DFT results

| crystal | space group | case | method | remark | calculated band gap [eV] | expt. |
|---|---|---|---|---|---|---|
| ZrMoS₄ | P6̄m2 | under biaxial strain of -2.4% in the (0001) plane, other dimensions fixed | GFN1-xTB (tight binding) | doubtful: it relaxed to a cell whose proportions differ from the given one's by over 8% | 0.4 | - |
| ordered Sc₀.₇₅Al₀.₂₅N | Pmmm | -0.75% biaxial strain parallel to (100) | r2SCAN | - | 0.6 | - |
| 1T-HfSe₂ | P3̄m1 | under biaxial strain of +1% in the (0001) plane, other dimensions fixed | PBE+D3(BJ) | - | 0.3 | unstrained HfSe2 (P-3m1): band gap = 1.13 eV |
| Ga₄Al₃As₇ | Cm | +1.2% biaxial strain parallel to (100) | HSE06@PBE | - | 1.7 | - |
| Na₃Cl₂Br | I4/mmm | +3% biaxial strain parallel to (110) | PBEsol | - | 4.4 | - |
| MgZn3S4 | P3m1 | - | PBE | - | 2.4 | Zn0.75Mg0.25S (alloy, P63mc): band gap = 3.95 eV (film, 300 K, optical transmission) |
| InGaAl₂O₆ | R3 | ordered R3 structure with 62% unlike-atom pairs | LDA | - | 3.1 | - |
| CdSnO₂ | P4/nmm | at 4.5 gigapascals | SCAN | - | 0.0 | - |
| ScInGa₂O₆ | P3̄m1 | +2% biaxial strain parallel to (0001) | GW (G₀W₀@PBEsol) | - | 3.4 | - |
| ZrSiC₂ | P3m1 | - | HSE06@PBE | - | 1.4 | - |
| HfTi₂VO₈ | P2 | under biaxial strain of +1.6% in the (010) plane, other dimensions fixed | PBEsol | - | 0.0 | - |
| As4S4TeSe | Imm2 | -3% uniaxial strain along [100] | r²SCAN+rVV10 | - | 1.5 | - |
| MgGeN₂ | P3m1 | - | PBE+D3(BJ) | - | 0.0 | MgGeN2 (Pna21): band gap = 4.28 eV (film, optical transmittance) |
| Zn3In2S6 | P3m1 | - | HSE06 | - | 0.8 | band gap = 2.8 eV (optical absorption) |
| CdCoC₂S₆ | R3̄ | - | PBE | - | 0.0 | - |
| pyrite-type SnO2 | Pa-3 | - | r2SCAN | - | 1.6 | SnO2 (P42/mnm): band gap = 3.62 eV (300 K) |
| BAlP₂ | P4̄m2 | - | LDA | - | 0.5 | - |
| Cs₃KAg₂Sb₂ | Pm | under biaxial strain of +3% in the (001) plane, other dimensions fixed | LAK | - | 1.3 | - |
| ordered AlSe₀.₂₅S₀.₇₅ | Pm | - | HSE06@PBE | - | 2.5 | - |
| SnC2O6 | C222 | at 2.5 GPa | SCAN | - | 2.3 | - |
| Ba₄FeNiO₈ | Pc | +0.75% biaxial strain parallel to (001) | PBE | - | 0.0 | - |
| Nb₃SnSe₂S₆ | - | two-dimensional (2D) nanosheet | WC | - | 0.0 | - |
| Al₅GaAs₆ | P31m | - | PBEsol | - | 1.3 | - |
| Fe₃CoPtNi | P3m1 | -1.5% biaxial strain parallel to (0001) | PBEsol | - | 0.0 | - |
| TiTaSi₂ | P6̄m2 | under +2.25% shear between [112̄0] and [0001] | rev-vdW-DF2 | - | 0.0 | - |
| Nb₃MoS₅Se₃ | Pm | - | LAK | - | 0.0 | - |
| rock salt MgSe | Fm3̄m | +1.2% biaxial strain parallel to (111) | PBE | - | 1.6 | unstrained MgSe (zincblende, F-43m): band gap = 4.0 eV |
| ordered Mg₀.₂₅Zn₀.₇₅O | Pmm2 | - | HSE06@PBE | - | 2.9 | Mg0.25Zn0.75O (alloy, wurtzite, P63mc): band gap = 3.8 eV (film, 300 K, optical absorption) |
| 3C-SiC | F4̄3m | - | PBE | - | 1.4 | band gap = 2.2 eV (β (cubic, diamond-type)) |
| Li₃SrAlTe₄ | P4̄3m | - | LDA | - | 1.5 | - |
| WMo₃S₂Te₆ | Imm2 | -2.25% uniaxial deformation along [100] | rev-vdW-DF2 | - | 0.2 | - |
| GaAlNAs | R3m | +1.5% biaxial strain parallel to (0001) | LDA (VWN) | - | 0.0 | - |